formula; symmetry; case; method; mean atomic volume [Å^3/atom]; experimental value
Ca2ZrSnO6; P4/mmm; -; AM05; 13.5; -
In4Se3S; P3m1; +1% uniaxial strain along [1-100]; MACE-MPA-0+D3(BJ) (machine-learned potential); 29.6; -
W2MoSi6; C222; +2% biaxial strain in the (001) plane; DFT (PBEsol); 13.7; -
GeSnN2; R-3m; at 7.5 GPa; MACE-MPA-0 (machine-learned potential); 12.9; -
InGaP2; P3m1; -; CHGNet 0.3.0+D3(BJ) (machine-learned potential); 22.3; -
HfCl4 (hafnium tetrachloride); P2/c; -1.5% biaxial strain in the (001) plane; PBE+D3(BJ); 26.7; unstrained HfCl4 (P2/c): volume 27.35 Å³/atom (diffraction)
HfO2; P42/nmc; -0.5% biaxial strain in the (001) plane; DFT (PBE); 11.2; unstrained HfO2 (P21/c): volume 11.53 Å³/atom (diffraction)
PbTiO4; Cmmm; -; SCAN; 12.1; -